| formula | symmetry | system | theory | remark | result | experiment |
|---|---|---|---|---|---|---|
| 8H-SiC | - | +1.6% uniaxial strain along [1-100], other dimensions held | Tersoff (force field) | - | strain energy 4.114 meV/atom; σ_uniaxial (tensile > 0) 8.098 GPa | - |
| trigonal GeMg2Se3 | #164 | - | RPBE | - | atomic volume 23 Å3/atom | - |
| tetragonal MnKRbF4 | #107 | - | CHGNet 0.3.0+D3(BJ) (machine-learned potential) | - | single-crystal elastic constant C44 9.46 GPa; Poisson's ratio (Hill) 0.337; vL (polycrystal) 4.305 km s⁻¹; S-wave velocity of the polycrystalline material 2.133 km s⁻¹; θD^el 274.9 K | - |
| defect chalcopyrite In2ZnTe4 | - | at 1.5 GPa | PET-OMat-S (machine-learned potential) | - | lowest optical phonon frequency at Γ (imaginary shown as negative) 49.82 cm-1 | - |
| Li2Zn | P6/mmm | - | DFT (PBE) | - | atomic volume 15 Å3/atom | - |
| ferroelectric NbLiO3 | - | at 6 GPa | DFT (PBE) | without LO-TO splitting | highest phonon wavenumber at q = 0 (without LO–TO splitting) 875 cm-1 | NbLiO3 (R-3) at ambient pressure: highest zone-centre phonon 738 cm⁻¹ (powder, Raman scattering) |
| WC-type MoP | - | -0.8% uniaxial strain along [11-20] | DFT (r2SCAN) | - | density of states within about 0.2 eV of the Fermi energy 0.371 states/eV per atom; average electron speed at the Fermi level 6.437 10⁵ m/s | - |
| tetragonal VRuLa2O6 | #123 | at 2.5 GPa | DFT (PBE) | - | calculated band gap 0.0 eV | - |
| rhombohedral TiSi3O8 | #166 | -0.75% biaxial strain in the (11-20) plane | rigid-ion Morse (force field) | - | strain energy -4.907 meV/atom; avg. in-plane stress (+ = tension) 1.445 GPa | - |
| trigonal SiGe | #164 | +2.4% biaxial strain in the (0001) plane | DFT (PBEsol) | without LO-TO splitting | highest phonon wavenumber at q = 0 (without LO–TO splitting) 469 cm-1 | Si0.5Ge0.5 (diamond-type random alloy, Fd-3m): highest zone-centre phonon 490 cm⁻¹ (film, 300 K, Raman scattering) |
| GeSiN2O | Cm | - | PET-MAD-S 1.6 (machine-learned potential) | - | atomic volume 13 Å3/atom | - |
| beta-quartz SiO2 | - | +0.5% biaxial strain in the (0001) plane | non-SCC DFTB (tight binding) | - | atomic volume 13 Å3/atom | unstrained SiO2 (P6222): volume 13.23 Å³/atom (diffraction) |